{"formula": "InGaP2", "sg": "P3m1, No. 156", "case": "biaxially strained by +1.5% in the (0001) plane", "xc": "PET-OMat-S+D3(BJ) (machine-learned potential)", "lowest optical-branch frequency at the BZ center (negative for an imaginary mode) [cm⁻¹]": 44.05}
{"formula": "zinc-blende ZnS", "sg": "F-43m", "case": "+2% biaxial strain in the (001) plane, other dimensions held", "observed": "unstrained ZnS (sphalerite, F-43m): electronic permittivity 5.2; unstrained ZnS (β, F-43m): refractive index 2.4", "xc": "DFT-PBEsol", "lowest optical-branch frequency at the BZ center (negative for an imaginary mode) [cm⁻¹]": 259.8, "average electronic part of the relative permittivity": 6.094, "direction-averaged n(0)": 2.469}
{"formula": "CdI2-type HfSe2", "case": "applied [11-20]–[0001] shear of +3.6%", "xc": "optB88-vdW", "lowest optical-branch frequency at the BZ center (negative for an imaginary mode) [cm⁻¹]": 88.98}
{"formula": "Nb2TaVO8", "sg": "Cmm2, No. 35", "xc": "PET-OMat-S (machine-learned potential)", "remark": "not the ground state", "lowest optical-branch frequency at the BZ center (negative for an imaginary mode) [cm⁻¹]": 86.65}
{"formula": "ZrO2", "sg": "P42/nmc", "case": "+1.2% biaxial strain in the (001) plane", "xc": "PET-OMAD-S (machine-learned potential)", "lowest optical-branch frequency at the BZ center (negative for an imaginary mode) [cm⁻¹]": 98.80}
{"formula": "BaSnTe2", "sg": "R-3m", "xc": "revPBE", "lowest optical-branch frequency at the BZ center (negative for an imaginary mode) [cm⁻¹]": 45.60}
{"formula": "MgB2Ge2", "sg": "Pnnm", "xc": "MACE-MPA-0 (machine-learned potential)", "lowest optical-branch frequency at the BZ center (negative for an imaginary mode) [cm⁻¹]": 69.94}
{"formula": "Y3TlZnP4", "sg": "P-43m", "xc": "DFT (LDA)", "lowest optical-branch frequency at the BZ center (negative for an imaginary mode) [cm⁻¹]": 56.52}
{"formula": "TmFe2In", "sg": "Fm-3m, No. 225", "xc": "PET-OMat-S (machine-learned potential)", "lowest optical-branch frequency at the BZ center (negative for an imaginary mode) [cm⁻¹]": 71.52}
{"formula": "WVN2", "sg": "Pmm2", "xc": "PET-OMAD-S (machine-learned potential)", "lowest optical-branch frequency at the BZ center (negative for an imaginary mode) [cm⁻¹]": 200.3}
{"formula": "Ga4Te3S", "sg": "P3m1, No. 156", "xc": "PET-OMat-S+D3(BJ) (machine-learned potential)", "lowest optical-branch frequency at the BZ center (negative for an imaginary mode) [cm⁻¹]": 18.78}
{"formula": "InGa5Sc2N8", "sg": "P-42m, No. 111", "xc": "DFT-PBEsol", "lowest optical-branch frequency at the BZ center (negative for an imaginary mode) [cm⁻¹]": 108.1}
{"formula": "InBi", "sg": "P4/nmm, No. 129", "case": "-2.4% uniaxial strain parallel to [001]", "xc": "DFT-PBE", "lowest optical-branch frequency at the BZ center (negative for an imaginary mode) [cm⁻¹]": 41.68}
{"formula": "Ge3N4", "sg": "I-43d, No. 220", "observed": "Ge3N4 (Fd-3m): refractive index 2.4 (Brillouin scattering combined with laser ultrasonics)", "xc": "DFT-PBEsol", "lowest optical-branch frequency at the BZ center (negative for an imaginary mode) [cm⁻¹]": 141.8, "average electronic part of the relative permittivity": 5.753, "direction-averaged n(0)": 2.398, "birefringence Δn (ne − no)": 0.000}
{"formula": "Pb2SSe", "case": "sheet, +2% uniaxial strain in its plane, at right angles to a shortest lattice vector", "xc": "DFT-PBE", "lowest optical-branch frequency at the BZ center (negative for an imaginary mode) [cm⁻¹]": 37.27}
{"formula": "In2GaAlO6", "sg": "P-6m2, No. 187", "xc": "SevenNet-l3i5+D3(BJ) (machine-learned potential)", "lowest optical-branch frequency at the BZ center (negative for an imaginary mode) [cm⁻¹]": 86.47}
{"formula": "NbW3", "sg": "Pm-3m, No. 221", "xc": "PET-OMat-S (machine-learned potential)", "lowest optical-branch frequency at the BZ center (negative for an imaginary mode) [cm⁻¹]": 82.59}
{"formula": "TiPd2Mg", "sg": "P4/mmm, No. 123", "xc": "MACE-MPA-0 (machine-learned potential)", "lowest optical-branch frequency at the BZ center (negative for an imaginary mode) [cm⁻¹]": 84.36}
{"formula": "Mg6SSe3Te2", "sg": "P3m1, No. 156", "xc": "PET-OMat-S+D3(BJ) (machine-learned potential)", "lowest optical-branch frequency at the BZ center (negative for an imaginary mode) [cm⁻¹]": 20.25}
{"formula": "HfZrO4", "sg": "Cmmm, No. 65", "xc": "PET-OMAD-S (machine-learned potential)", "lowest optical-branch frequency at the BZ center (negative for an imaginary mode) [cm⁻¹]": 25.51}
{"formula": "AlBO3", "sg": "R-3c", "case": "on the lattice of GaBO3", "xc": "DFT-PBEsol", "lowest optical-branch frequency at the BZ center (negative for an imaginary mode) [cm⁻¹]": 276.1, "average electronic part of the relative permittivity": 3.279, "direction-averaged n(0)": 1.811, "birefringence Δn (ne − no)": -0.091}
{"formula": "hcp Ru", "case": "biaxially strained by +0.75% in the (0001) plane", "xc": "rev-vdW-DF2", "lowest optical-branch frequency at the BZ center (negative for an imaginary mode) [cm⁻¹]": 193.0}
{"formula": "MnFe3Pt2Ni2", "sg": "Pmmm, No. 47", "xc": "PET-OMat-S (machine-learned potential)", "lowest optical-branch frequency at the BZ center (negative for an imaginary mode) [cm⁻¹]": 90.26}
{"formula": "Ga4AlSbAs4", "sg": "I-4m2, No. 119", "xc": "SevenNet-l3i5 (machine-learned potential)", "lowest optical-branch frequency at the BZ center (negative for an imaginary mode) [cm⁻¹]": 50.83}